Computed values

At the revTPSS level, LuPb₂VO₆ [P4/mmm] shows a D(E) averaged from about 0.2 eV below to about 0.2 eV above E_F of 0.148 states/eV per atom.

At the DFT-PBE level, ZrTi4N5 [I4/m] shows a D(E) averaged from about 0.2 eV below to about 0.2 eV above E_F of 0.434 states/eV per atom.

According to PW91, an ultrathin sheet of Ge₂P₂Te (remark: doubtful) has a D(E) averaged from about 0.2 eV below to about 0.2 eV above E_F of 0.385 states/eV per atom.

At the DFT-PBE level, Sc4IrCuAl2 [R-3m] (+1% biaxial strain in the (0001) plane) shows a D(E) averaged from about 0.2 eV below to about 0.2 eV above E_F of 0.607 states/eV per atom, a strain energy of 2.312 meV/atom and an average in-plane normal stress (+ tensile, − compressive) of 2.072 GPa.

According to DFT (LDA), hexagonal tungsten carbide ((0001) biaxial strain, ε_∥ = -4.5%, ε_⊥ = 0) has a D(E) averaged from about 0.2 eV below to about 0.2 eV above E_F of 0.131 states/eV per atom.

At the LAK level, Hf₂VNiSi₄ [Pm] shows a D(E) averaged from about 0.2 eV below to about 0.2 eV above E_F of 0.512 states/eV per atom.

At the DFT-PBEsol level, D022 hafnium trialuminide [I4/mmm] shows a D(E) averaged from about 0.2 eV below to about 0.2 eV above E_F of 0.315 states/eV per atom and a mean Fermi speed of 6.494 10⁵ m/s.

At the r²SCAN+rVV10 level, PdCuAuSn [Pmm2] (-2.4% isotropic strain within the (100) plane) shows a D(E) averaged from about 0.2 eV below to about 0.2 eV above E_F of 0.330 states/eV per atom.

At the AM05 level, alpha-cobalt (+1.6% isotropic strain within the (0001) plane) shows a D(E) averaged from about 0.2 eV below to about 0.2 eV above E_F of 0.850 states/eV per atom, a mean Fermi speed of 3.440 10⁵ m/s, a spin polarization ratio near the Fermi energy of -61.44 %, a largest on-site spin moment of 1.550 Bohr magnetons and an average in-plane normal stress (+ tensile, − compressive) of 8.102 GPa. In the lab, unstrained Co (P63/mmc) shows an ordered moment of 1.71 μB (powder, for Co).

At the optB88-vdW level, Hf₂Ta₃C₅ [R-3m] (uniaxial [1-100] strain of +1%) shows a D(E) averaged from about 0.2 eV below to about 0.2 eV above E_F of 0.261 states/eV per atom, a strain energy of 1.673 meV/atom and a tension-positive uniaxial stress of 4.745 GPa.

According to DFT-PBE, an ultrathin sheet of GeGa₂Te₄ has a D(E) averaged from about 0.2 eV below to about 0.2 eV above E_F of 0.196 states/eV per atom.

According to DFT-r2SCAN, Fe₃Co₂Ni [P-3m1] has a D(E) averaged from about 0.2 eV below to about 0.2 eV above E_F of 1.132 states/eV per atom, a spin polarization ratio near the Fermi energy of -75.83 % and a largest on-site spin moment of 3.005 Bohr magnetons.